[HSE06@PBE] Zn2GeSiN4 [Pc, #7]: calculated energy band gap = 3.94 eV
[GW (G0W0@PBE)] half-Heusler TiCoAs [F-43m]: calculated energy band gap = 1.61 eV
[PBE] ZnO [P4_2/mnm, #136], (100) slab, 5.6 Å thick: calculated energy band gap = 1.37 eV [measured: bulk ZnO (hexagonal): band gap 3.2 eV (300 K, direct)]
[LDA] SnO [Pnma], sheet, 3 layers: calculated energy band gap = 1.76 eV [measured: SnO (P4/nmm): optical gap 4.2 eV (nanostructure, 1 layer, electron energy-loss onset)]
[vdW-DF-cx] CdSb [Pbca, #61] (remark: doubtful: the gap is so narrow that the bands may be crossed or inverted): calculated energy band gap = 0.07 eV [measured: band gap 0.48 eV (orthorhombic)]
[rSCAN] GeBiSbSe4 [R3m, #160], two-dimensional (2D) nanosheet, 1-layer: calculated energy band gap = 0.28 eV
[LDA] Ni3In2Sb2 [C2/m, #12], (001) slab, 9.9 Å thick: calculated energy band gap = 0.00 eV
[PBEsol] CdZn3O4 [Cm, #8], (010) slab, 8.3 Å thick: calculated energy band gap = 0.97 eV [measured: CdZn3O4 (alloy, P63mc): band gap 2.46 eV (film, near-band-edge luminescence)]
[SCAN] Si5C3Ge2 [Cm, #8]: calculated energy band gap = 0.00 eV
[PBE0@PBE] BN [P-6m2, #187], two-dimensional (2D) nanosheet, 2-layer slab: calculated energy band gap = 6.41 eV [measured: BN (P-6m2): optical gap 5.83 eV (film, 1 layer, UV-vis absorption)]
[PBE] Ga6N2As3Sb [Cm, #8]: calculated energy band gap = 0.00 eV
[PBEsol] minrecordite CaZnC2O6: calculated energy band gap = 4.00 eV
[HSE06] GaInN2 [R-3m, #166]: calculated energy band gap = 1.73 eV [measured: In0.5Ga0.5N (alloy, wurtzite, P63mc): band gap 1.75 eV (film, 295 K, optical absorption)]
[HSE06] diaspore (HAlO2), (110) slab, 6.9 Å thick: calculated energy band gap = 4.79 eV
[HSE06] Sc2Se3 [Pnma, #62], (010) slab, 7.6 Å thick: calculated energy band gap = 2.50 eV [measured: bulk Sc2Se3 (Fddd): band gap 2.13 eV]
[HSE06@PBE] Cd2SeTe [P3m1, #156], (11-20) slab, 4.5 Å thick: calculated energy band gap = 2.86 eV
[PBE+D3] GaAlNAs [R3m, #160], (11-20) slab, 3.6 Å thick: calculated energy band gap = 2.23 eV
[r2SCAN+rVV10] LiTiO2 [I4_1/amd, #141], (001) slab, 6.3 Å thick: calculated energy band gap = 0.00 eV
[vdW-DF-cx] HfTi2N3 [I4/mmm]: calculated energy band gap = 0.00 eV
[r2SCAN] Ga3AlN2P2 [Cm]: calculated energy band gap = 0.72 eV
[HSEsol] HgCd2SeTe2 [I-4m2, #119]: calculated energy band gap = 0.53 eV
[LDA] cubic perovskite SrTiO3: calculated energy band gap = 1.79 eV [measured: band gap 3.2 eV (powder, photoelectrochemical photocurrent spectrum)]
[PBE0] γ-CuBr: calculated energy band gap = 2.93 eV [measured: band gap 2.94 eV (cubic, 300 K, direct)]
[HSE06@PBE] Hf2SiGeO8 [Immm, #71]: calculated energy band gap = 3.48 eV